ZrNiAl-type AlPdY, -1% (11-20) biaxial strain
functional: DFT (PBE)
average volume per atom: 19.9 Å3/atom

In2O2Te in I4/mmm
functional: DFT (r2SCAN)
average volume per atom: 17.7 Å3/atom

CuCo in Pmm2, no. 25
functional: MACE-MPA-0 (machine-learned potential)
average volume per atom: 11.4 Å3/atom

Sn2S3Se in P3m1, at 1.5 GPa
functional: PBE+D3(BJ)
average volume per atom: 21.6 Å3/atom

Zr5CN4 in R-3m, no. 166
functional: PET-MAD-S 1.6 (machine-learned potential)
average volume per atom: 12.4 Å3/atom

Ba2ZrTiO6 in P4/mmm
functional: DFT (PBE)
average volume per atom: 14.0 Å3/atom

alpha-germanium nitride
functional: DFT (r2SCAN)
average volume per atom: 12.4 Å3/atom

AlB2-type ZrB2 in P6/mmm
functional: DFT-LDA
average volume per atom: 9.9 Å3/atom
lab value: volume 10.18 Å³/atom (diffraction)

ordered W0.25Mo0.75S2 in P-6m2, no. 187
functional: PBE+D3(BJ)
average volume per atom: 17.3 Å3/atom

CrTa7N8 in P-3m1, no. 164
functional: DFT (PBEsol)
average volume per atom: 10.3 Å3/atom

Hf4BNS2 in P-3m1, no. 164
functional: DFT (PBEsol)
average volume per atom: 14.6 Å3/atom

MoSeO4 in P2/m, at 7.5 GPa
functional: DFT (PBEsol)
average volume per atom: 11.0 Å3/atom

wurtzite MgO in P63mc, +1% biaxial strain in the (10-10) plane
functional: rigid-ion Morse (force field)
average volume per atom: 12.1 Å3/atom
lab value: unstrained MgO (Fm-3m): volume 9.35 Å³/atom (300 K, diffraction)

Ni3Co3FeGe in P4mm, no. 99, -1.2% uniaxial strain parallel to [100]
functional: DFT (PBEsol)
average volume per atom: 10.7 Å3/atom

AlGa3In4N8 in P-4, no. 81
functional: MACE-MPA-0 (machine-learned potential)
average volume per atom: 13.5 Å3/atom

SrAl2ZrO6 in R32
functional: DFT (r2SCAN)
average volume per atom: 10.2 Å3/atom

Al6WTa in P-6m2, no. 187
functional: PET-OMat-S (machine-learned potential)
average volume per atom: 15.8 Å3/atom

Ru2GeSi in P4/mmm, +1% biaxial strain in the (110) plane
functional: DFT (PBE)
average volume per atom: 13.5 Å3/atom

CdTlMg10 in C2, no. 5
functional: PET-MAD-S 1.6 (machine-learned potential)
average volume per atom: 22.4 Å3/atom

ZnCd5S6 in Cm, no. 8
functional: PET-OMat-S (machine-learned potential)
average volume per atom: 25.1 Å3/atom

Cs2RbCoF5 in P4/mbm
functional: PBE+U
average volume per atom: 23.5 Å3/atom

potassium azide in P4/mmm, no. 123
functional: PET-OMAD-S (machine-learned potential)
average volume per atom: 17.0 Å3/atom
lab value: KN3 (I4/mcm): volume 16.62 Å³/atom (diffraction)

GeSi2O6 in C222, no. 21, pressurized to 2 GPa
functional: rigid-ion Morse (force field)
average volume per atom: 14.7 Å3/atom

ordered Sc0.5Ga0.5N in R-3m, no. 166
functional: PET-OMAD-S (machine-learned potential)
average volume per atom: 10.3 Å3/atom